Computed values

Compound & Space group & Case & Method & Remark & Result & experiment \\
\hline
NaK$_{3}$H$_{4}$ & Pm-3m & - & DFT (PBEsol) & - & bulk modulus 16 GPa & - \\
rock salt magnesium oxide & - & (110) face, thickness t = 7.5 Å & DFT (r2SCAN) & doubtful: it includes the strain energy of another functional's geometry & surface energy 2.5 J/m2 & MgO (Fm-3m): mean surface energy 1 J/m² (298 K, in vacuum) \\
Ge$_{2}$SSe & - & 2D sheet & HSEsol & - & calculated widest gap near the Fermi level 1.993 eV; calculated gap between filled and empty levels 1.993 eV & - \\
Ga3Sb2As & Imm2 & neutral F interstitial, 30-atom cell, from the pure elements & DFT (r2SCAN) & - & formation energy -2.0 eV & - \\
Ga$_{2}$In$_{3}$P$_{5}$ & I-4m2 & - & PET-OMAD-S (machine-learned potential) & - & volume 23 Å³/atom & - \\
YAgSe2 & P3m1 & (11-20) surface, 6.2 Å film & DFT (LDA) & - & electron affinity 4.0 eV & - \\
YLa$_{2}$Se$_{3}$ & Immm & - & r2SCAN+rVV10 & - & density of states within about 0.4 eV of the Fermi level 0.525 states/eV per atom & - \\
InAl4Sb5 & R3m & - & DFT (PBE) & - & lowest optical phonon at the zone centre (negative if imaginary) 30.96 cm⁻¹ & - \\
orthorhombic zinc silicon nitride & Pna2$_{1}$ & (100) face, thickness t = 5.3 Å & DFT (PBE) & - & electron affinity 3.3 eV & - \\
InAlPSb & R3m & (11-20) surface, 6.3 Å film & DFT (r2SCAN) & - & ionization energy 5.2 eV & - \\
SnCuAg$_{2}$ & Pmn2$_{1}$ & (100) face, thickness t = 6.9 Å & DFT (PBEsol) & - & work function 4.5 eV & - \\
fluorite-type PtAl2 & Fm-3m & - & SevenNet-l3i5 (machine-learned potential) & - & formation energy -0.9 eV/atom & formation enthalpy -252 kJ/mol (quoted from the de Boer and Pretorius compilations) \\
cubic palladium diselenide & - & (001) face, thickness t = 12.4 Å & SevenNet-l3i5 (machine-learned potential) & - & surface energy 0.0 J/m2 & - \\
SnSi$_{2}$ & I4$_{1}$/amd & (101) face, 8.0 Å thick hydrogen-passivated film & DFT (r2SCAN) & - & ionization energy 4.6 eV & - \\
tantalum pentoxide & Pmmn & - & MACE-MPA-0 (machine-learned potential) & - & formation energy -3.0 eV/atom & Ta2O5 (β): formation enthalpy -489 kcal/mol (powder, 298.15 K, combustion bomb calorimetry) \\
InGaAl2S6 & R3 & - & DFT (PBE) & - & hole mass (harmonic mean over directions) 0.664 m_e; energy of mixing from GaAlS3 and InAlS3 in the R3c structure 3.846 meV/atom & - \\